{"compound": "tetragonal silicon disulfide", "space_group": "I-42d", "method": "HSE06 hybrid DFT", "computed VBM–CBM gap [eV]": 4.22}
{"compound": "vacancy-ordered double perovskite rubidium hexachlorostannate", "method": "vdW-DF-cx", "computed VBM–CBM gap [eV]": 2.49, "experiment": "optical gap = 4.42 eV (powder, diffuse reflectance)"}
{"compound": "V3Mo2", "space_group": "R-3m", "method": "mBEEF", "computed VBM–CBM gap [eV]": 0.00}
{"compound": "In3Al3P5Bi", "space_group": "P3m1", "method": "HSE06 hybrid DFT", "computed VBM–CBM gap [eV]": 0.00}
{"compound": "NbMoPd", "space_group": "P4/nmm", "system": "+2% biaxial strain in the (001) plane", "method": "DFT-LDA", "computed VBM–CBM gap [eV]": 0.00}
{"compound": "Na2MnSnSe4", "space_group": "I-4", "method": "r2SCAN meta-GGA", "computed VBM–CBM gap [eV]": 1.69}
{"compound": "lead metasilicate", "space_group": "Pm-3m", "method": "LC-ωPBE", "computed VBM–CBM gap [eV]": 8.06}
{"compound": "ZnAgCu", "space_group": "P3m1", "method": "HSEsol+SOC", "computed VBM–CBM gap [eV]": 0.00}